NiB [Cmcm], +3% biaxial strain in the (001) plane by DFT (PBEsol) → lowest zone-center optical phonon frequency (negative if imaginary) 196.2 cm^-1, EPC constant λ 0.243, electron mean free path (EMFP) at room temperature 10.54 nm
wurtzite ZnTe [P6_3mc, hexagonal] by DFT (PBEsol) → mean atomic volume 28.0 Å^3/atom; vs observed: volume 27.59 Å³/atom (diffraction)